DFT results

Task: estimate the MACE-MPA-0 (machine-learned potential) result for CdHg4SeTe4 (space group R-3m) (remark: without LO-TO splitting).
Answer: highest phonon wavenumber at q = 0 (without LO–TO splitting) 94 cm^-1

Q: What does GGA-PBEsol give for MgZn2Te3 (space group P6_3mc) (in the unit cell of CdZn2Te3) (remark: without LO-TO splitting)?
A: The highest phonon wavenumber at q = 0 (without LO–TO splitting) is 289 cm^-1.

Task: estimate the LDA result for AsSbSeTe2 (space group R3m) (remark: without LO-TO splitting).
Answer: highest phonon wavenumber at q = 0 (without LO–TO splitting) 202 cm^-1

Task: estimate the PET-OMat-S (machine-learned potential) result for tetragonal rutile vanadium dioxide (remark: doubtful: it relaxed to a cell whose proportions differ from the given one's by over 8%; without LO-TO splitting).
Answer: highest phonon wavenumber at q = 0 (without LO–TO splitting) 768 cm^-1
Experimentally, VO2 (low-temperature phase, P21/c) has a highest zone-centre phonon of 710 cm⁻¹ (infrared-active, E perpendicular to a_m, infrared spectroscopy).

Q: What does Stillinger-Weber (force field) give for HgZnTe2 (space group P-4m2) (-1.5% uniaxial strain along [001]) (remark: without LO-TO splitting)?
A: The highest phonon wavenumber at q = 0 (without LO–TO splitting) is 261 cm^-1.

Q: What does GGA-PBE give for HfTaC2 (space group P4/mmm) (remark: without LO-TO splitting)?
A: The highest phonon wavenumber at q = 0 (without LO–TO splitting) is 621 cm^-1.

Task: estimate the r²SCAN result for InGa2Sb3 (space group I-4m2) (+1.2% biaxial strain in the (100) plane) (remark: without LO-TO splitting).
Answer: highest phonon wavenumber at q = 0 (without LO–TO splitting) 210 cm^-1

Q: What does optB88-vdW give for half-Heusler hafnium nickel tin (-1.5% [111] uniaxial strain) (remark: without LO-TO splitting)?
A: The highest phonon wavenumber at q = 0 (without LO–TO splitting) is 210 cm^-1.

Q: What does GGA-PBEsol give for alpha-ditungsten carbide (space group P-3m1) (biaxially strained by -1.6% in the (0001) plane) (remark: without LO-TO splitting)?
A: The highest phonon wavenumber at q = 0 (without LO–TO splitting) is 669 cm^-1.

Q: What does LDA give for MgCdZn2O4 (space group Pmm2) (biaxially strained by -2% in the (100) plane) (remark: without LO-TO splitting)?
A: The highest phonon wavenumber at q = 0 (without LO–TO splitting) is 586 cm^-1.

Task: estimate the GGA-PBE result for a two-dimensional crystal of ZrTiSe2Te2 (+0.75% equibiaxial in-plane strain) (remark: without LO-TO splitting).
Answer: highest phonon wavenumber at q = 0 (without LO–TO splitting) 266 cm^-1

Task: estimate the GGA-PBEsol result for K2PdC2 (space group P-3m1) (biaxially strained by -1.5% in the (10-10) plane) (remark: without LO-TO splitting).
Answer: highest phonon wavenumber at q = 0 (without LO–TO splitting) 1872 cm^-1
When unstrained K2PdC2 (P-3m1) is measured, the highest zone-centre phonon is 1850 cm⁻¹ (powder, Raman).

Task: estimate the Stillinger-Weber (force field) result for Cd5S2SeTe2 (space group I-4m2) (remark: without LO-TO splitting).
Answer: highest phonon wavenumber at q = 0 (without LO–TO splitting) 363 cm^-1

Q: What does PET-OMat-S (machine-learned potential) give for AlBAsSb (space group R3m) (remark: without LO-TO splitting)?
A: The highest phonon wavenumber at q = 0 (without LO–TO splitting) is 670 cm^-1.

Q: What does GGA-PBE give for RhPtAl2 (space group P4/mmm) (remark: without LO-TO splitting)?
A: The highest phonon wavenumber at q = 0 (without LO–TO splitting) is 375 cm^-1.

Task: estimate the PET-MAD-S 1.6 (machine-learned potential) result for TaRu11 (space group R32) (remark: without LO-TO splitting).
Answer: highest phonon wavenumber at q = 0 (without LO–TO splitting) 233 cm^-1

Q: What does GGA-PBEsol give for Ga2Al3P2As3 (space group R3m) (remark: without LO-TO splitting)?
A: The highest phonon wavenumber at q = 0 (without LO–TO splitting) is 442 cm^-1.

Task: estimate the GFN1-xTB (tight binding) result for ordered Bi2Se0.75S0.25 (space group P3m1) (remark: doubtful: it relaxed to a cell whose proportions differ from the given one's by over 8%; without LO-TO splitting).
Answer: highest phonon wavenumber at q = 0 (without LO–TO splitting) 245 cm^-1

Task: estimate the LDA result for NiSi2 (space group Fm-3m) (+2% uniaxial strain along [111], other dimensions held) (remark: without LO-TO splitting).
Answer: highest phonon wavenumber at q = 0 (without LO–TO splitting) 335 cm^-1

Q: What does GGA-PBEsol give for MgSiO3 (space group R3c) (-2.4% uniaxial strain along [1-100], other dimensions held) (remark: without LO-TO splitting)?
A: The highest phonon wavenumber at q = 0 (without LO–TO splitting) is 859 cm^-1.
As measured, unstrained MgSiO3 (R-3) has a highest zone-centre phonon of 802 cm⁻¹ (powder, 293 K, Raman spectroscopy).

Task: estimate the AM05 result for SnGeO4 (space group Cmmm) (+1.5% uniaxial strain along [100]) (remark: without LO-TO splitting).
Answer: highest phonon wavenumber at q = 0 (without LO–TO splitting) 747 cm^-1

Task: estimate the r²SCAN result for ordered In0.75Ga0.25P (space group Amm2) (sheared by +3.38% between the [100] and [010] axes) (remark: without LO-TO splitting).
Answer: highest phonon wavenumber at q = 0 (without LO–TO splitting) 345 cm^-1

Task: estimate the r²SCAN result for ordered Ga0.2Sc0.8N (space group I4/m) (remark: without LO-TO splitting).
Answer: highest phonon wavenumber at q = 0 (without LO–TO splitting) 585 cm^-1

Q: What does LDA give for cubic silver oxide (remark: without LO-TO splitting)?
A: The highest phonon wavenumber at q = 0 (without LO–TO splitting) is 597 cm^-1.
When it is measured, the highest zone-centre phonon is 540 cm⁻¹ (powder, 300 K, far-infrared absorption).

Task: estimate the PET-OMat-S (machine-learned potential) result for ordered Ga0.8In0.2N (space group Immm) (remark: without LO-TO splitting).
Answer: highest phonon wavenumber at q = 0 (without LO–TO splitting) 604 cm^-1

Task: estimate the GGA-PBEsol result for cadmium zirconate (space group R3c) (remark: without LO-TO splitting).
Answer: highest phonon wavenumber at q = 0 (without LO–TO splitting) 739 cm^-1

Q: What does GGA-PBEsol give for Mg2AsI (space group R3m) (-3% biaxial strain in the (0001) plane) (remark: without LO-TO splitting)?
A: The highest phonon wavenumber at q = 0 (without LO–TO splitting) is 357 cm^-1.

Q: What does GGA-PBEsol give for CaTaO3 (space group Pm-3m) (remark: without LO-TO splitting)?
A: The highest phonon wavenumber at q = 0 (without LO–TO splitting) is 684 cm^-1.

Q: What does SevenNet-l3i5 (machine-learned potential) give for Si2HfCN2 (space group P3m1) (remark: without LO-TO splitting)?
A: The highest phonon wavenumber at q = 0 (without LO–TO splitting) is 833 cm^-1.

Q: What does GGA-PBEsol give for cubic gallium nitride (remark: without LO-TO splitting)?
A: The highest phonon wavenumber at q = 0 (without LO–TO splitting) is 537 cm^-1.
When it is measured, the highest zone-centre phonon is 552 cm⁻¹.

Task: estimate the PET-OMAD-S (machine-learned potential) result for cubic strontium titanate (space group Pm-3m) (biaxially strained by -2% in the (111) plane) (remark: without LO-TO splitting).
Answer: highest phonon wavenumber at q = 0 (without LO–TO splitting) 570 cm^-1
In experiments on unstrained SrTiO3 (cubic perovskite, Pm-3m), the highest zone-centre phonon is 546 cm⁻¹ (earlier experimental reports).

Q: What does PET-MAD-S 1.6+D3(BJ) (machine-learned potential) give for In2Ga2SSe3 (space group P3m1) (biaxially strained by -1% in the (0001) plane) (remark: without LO-TO splitting)?
A: The highest phonon wavenumber at q = 0 (without LO–TO splitting) is 311 cm^-1.